Simulation summary

[optB88-vdW] Si in P43212: V/N = 18.6 Å^3/atom [expt.: Si (Fd-3m): volume 20.02 Å³/atom (300 K, diffraction)]
[HSE06] SnHgS2 in P-1, (110) surface, 9.2 Å film (remark: doubtful: it includes the strain energy of another functional's geometry): E_surf = 0.08 J/m2
[r2SCAN+rVV10] Ba₂KO₆I in R-3, neutral K antisite on the Ba site, supercell size: 30 atoms: net μ_spin per cell = 1 μ_B, largest on-site spin moment = 0.140 μ_B
[r2SCAN+D3(BJ)] VMo2TaS8 in Pmm2, Cr substituting for Mo (site 2 of 2), 1 in 4: ΔE_sub = 0.76 eV
[PBEsol] RhIr₃, slab model of the (111) surface, about 9 Å thick, with iron in place of the outermost rhodium: average nearest-neighbour interatomic distance = 2.628 Å, vertical height h between the lowest and highest atoms = 6.496 Å, dNN between a substituted site and the rest of the film = 2.618 Å
[PBEsol+SOC] layered hexagonal MoMgN₂, Cr-on-Mg substitution, 1 of 8 replaced: net μ_spin per cell = 4 μ_B, largest on-site spin moment = 3.107 μ_B, maximum absolute site-resolved orbital moment m_orb = 0.024 μ_B
[rVV10] ordered PbS₀.₅Se₀.₂₅Te₀.₂₅ in Pm, neutral Pb vacancy (next to 1 S, 4 Se and 1 Te), 32-atom cell, chemical potentials of the pure elements: E_form = 2.31 eV
[r2SCAN] Pt₆MnTi₅ in Immm: lattice parameter a = 3.994 Å, unit-cell edge length b = 7.647 Å, lattice parameter c = 11.98 Å, density = 13.29 g/cm3, average nearest-neighbour interatomic distance = 2.745 Å, min. internuclear distance = 2.734 Å
[HSE06] ZnCo₂Y₂ in Immm (remark: doubtful: it includes the strain energy of another functional's geometry): ΔHf = 0.00 eV per atom
[MEAM (force field)] (11-20)-oriented Co₃Fe₃Mn surface in R3m, film thickness 6.1 Å: E_surf = 2.11 J/m2
[MACE-MPA-0 (machine-learned potential)] (110)-oriented AlCuCoRu surface in F-43m, film thickness 6.1 Å (remark: doubtful: the cell's symmetry or starting geometry may have kept it from a lower structure): E_surf = 1.96 J/m2
[vdW-DF3-opt1] (010)-oriented NbHf₄C₂N₃ surface in Cm, film thickness 9.0 Å (remark: doubtful: it includes the strain energy of another functional's geometry): E_surf = 1.91 J/m2
[r2SCAN+D3(BJ)-ATM] (010)-oriented InAgTe₂ surface in Pna2₁, film thickness 13.6 Å: calculated electronic band gap = 1.25 eV [expt.: bulk InAgTe2 (I-42d): band gap 1.04 eV]
[HSE06] Hf2VS4Te2, N substituting for S (next to 1 Hf and 2 V) in a sheet, 1 in 12: net μ_spin per cell = 4 μ_B, largest on-site spin moment = 1.775 μ_B
[HSE06] Sn₇C in P-43m (remark: doubtful: it includes the strain energy of another functional's geometry): ΔHf = 0.45 eV per atom
[PBEsol] VSrP₂O₈ in C2/m, Se-on-O substitution (site 2 of 3), 1 of 24 replaced: lattice parameter a = 8.187 Å, unit-cell edge length b = 5.184 Å, lattice parameter c = 7.430 Å, ⟨dNN⟩ at the dopant site = 2.136 Å, change in average atomic volume = 3.927 %
[PET-OMat-S (machine-learned potential)] ordered MgHf₀.₅Zr₀.₅RhGa in P-4m2: excess enthalpy over a mechanical mixture of F-43m MgHfRhGa and F-43m MgZrRhGa = -1.178 meV atom⁻¹
[BEEF-vdW] AlLiS₂ in I-42d: mh* (harmonic average over directions) = 0.796 m_0
[BEEF-vdW] In6GaSn2 in C2/m, (100) surface, 18.6 Å film: WF = 4.23 eV
[r2SCAN] ordered NaInAs₀.₇₅P₀.₂₅ in P1: speed of sound (shear waves, polycrystal) = 1.905 km/s, Debye temperature (elastic) = 212.4 K
[r2SCAN+rVV10+SOC] Ir₂WNb₃Ta₄ in Amm2 (remark: doubtful: it includes the strain energy of another functional's geometry): ΔHf = -0.31 eV per atom
[HLE17] Ca₃SiO₅ in P6₃mc: calculated width of the largest electronic gap close to EF = 4.502 eV, calculated gap between the highest occupied and lowest unoccupied levels = 4.502 eV
[HSE06] ZrS in P4/nmm: N(E) within ~0.4 eV of EF = 0.486 states/eV per atom
[HSE06] SnAgY₂ in P4/mmm, neutral Y vacancy, 32-atom cell, chemical potentials of the pure elements (remark: doubtful: it includes the strain energy of another functional's geometry): E_form = 1.56 eV